Simulation summary

Q: What does HSE06+BSE give for NaAlS2 [C2/c, #15]?
A: The refractive index n at 589 nm with electron-hole interaction is 2.212.

Task: estimate the HSE06+BSE result for t-ZrO2.
Answer: refractive index n at 589 nm with electron-hole interaction 2.362
In the lab, ZrO2 (tetragonal, P42/nmc) shows a refractive index of 2.05 (film, visible region, approximate).

Q: What does HSE06+BSE give for ordered Hf0.5Zr0.5O2 [P-4m2, #115] (periodic 1/1 multilayer)?
A: The refractive index n at 589 nm with electron-hole interaction is 2.351.

Task: estimate the HSE06+BSE result for BaAl2O4 [P6_322, #182] ([1-100], [0001] shear strain component = +5.4%).
Answer: refractive index n at 589 nm with electron-hole interaction 1.789
Experimentally, unstrained BaAl2O4 (P63) has a refractive index of 1.683 (at 589 nm).

Q: What does HSE06+BSE give for NaCl-type BaO?
A: The refractive index n at 589 nm with electron-hole interaction is 2.178.
In experiments on BaO (Fm-3m), the refractive index is 1.98 (rock-salt, at 589 nm).

Q: What does HSE06+BSE give for w-AlN (+0.5% axial strain in the [0001] direction)?
A: The refractive index n at 589 nm with electron-hole interaction is 2.211.
As measured, unstrained AlN (P63mc) has a refractive index of 2.1.

Q: What does HSE06+BSE give for cubic diamond (C) (-1.5% axial strain in the [110] direction)?
A: The refractive index n at 589 nm with electron-hole interaction is 2.511.
As measured, unstrained C (diamond, Fd-3m) has a refractive index of 2.42 (at 514.5 nm).

Q: What does HSE06+BSE give for GaAl2N3 [P6_3mc, #186] (ε_biax = +1% in the (0001) plane)?
A: The refractive index n at 589 nm with electron-hole interaction is 2.279.
In the lab, GaAl2N3 (alloy, P63mc) shows a refractive index of 2.174 (film, in the basal plane, prism coupling at 632.8 nm).